Simulation summary

At the DFT-PBEsol level, the (0 1 0) face of Ta₂O₅ (tantalum(V) oxide) (space group Cmmm) (13.0 Å film) shows a surface energy σ of 0.75 J m-2.

At the PET-OMat-S (machine-learned potential) level, marcasite-type osmium diphosphide shows a cell volume per atom of 15.0 Å^3/atom. In the lab, it shows a volume of 14.45 Å³/atom (120 K, diffraction).

At the PBEsol+D3(BJ) level, N substituting for O (site 2 of 4) in Li4SiO4 (space group P-1) (1 in 16) (remark: doubtful: it includes the strain energy of another functional's geometry) shows a substitution energy of 5.38 eV.

According to r2SCAN+D3(BJ)-ATM, TiSi₂O₆ (space group C2) has a calculated largest gap near EF of 4.787 eV and a calculated occupied-unoccupied gap of 4.787 eV.